r2SCAN+rVV10 gives yttrium cobalt selenide (Y2Co2Se5) (space group P42/nmc) a crystal density of 5.46 g cm⁻³, an E_compound − E_competing phases of 44 meV atom⁻¹ and an atomization energy per atom of 4.88 eV/atom. r2SCAN meta-GGA gives potassium dysprosium fluoride (K3DyF6) (space group P-62m) a formation enthalpy of -3.46 eV/atom. r2SCAN meta-GGA predicts that the intermetallic TiMo4Mn3(11-23) surface (space group R-3m) has a surface energy of 2.53 J m-2. r2SCAN meta-GGA predicts that calcium gallium tin nitride (Ca2GaSnN3) (space group Cm) has a calculated smallest direct band-gap energy E_g,dir of 1.72 eV. HSE06 hybrid DFT predicts that BaGe(BO3)2 (space group R-3c) has a calculated smallest direct band-gap energy E_g,dir of 6.40 eV. r2SCAN+rVV10 gives MoNSeO7 (space group P21/c) a formation enthalpy of -1.11 eV/atom. r2SCAN+rVV10 predicts that Br2O3 (space group P-1) has a bulk modulus B_0 of 16 GPa. r2SCAN meta-GGA predicts that BaAl2O4 (space group R-3) has a formation enthalpy of -3.25 eV/atom. Experimentally, BaAl2O4 (P63) has a formation enthalpy of -2324 kJ/mol (298 K, Kubaschewski's thermochemical tables).